Calculated properties

## PbSnO₃ in P4mm
B3LYP results
theoretical band gap: 2.71 eV
measured: PbSnO3 (Fd-3m): band gap = 2.8 eV (powder, UV-vis diffuse reflectance)

## ilmenite-type ZnSnO₃ in R-3, +1.5% biaxial strain in the (0001) plane
HSE06@PBE results
theoretical band gap: 3.05 eV
measured: unstrained ZnSnO3 (R-3): optical gap = 3.7 eV (at an unstated temperature, by optical absorption)

## ZrSSe in P3m1
DFT-LDA results
theoretical band gap: 0.32 eV
measured: ZrSSe (alloy, P-3m1): band gap = 1.32 eV (optical absorption)

## Bi2SbTe3 in P3m1, +2.4% uniaxial strain along [1-100], other dimensions held
PBE+D3(BJ) results
theoretical band gap: 0.00 eV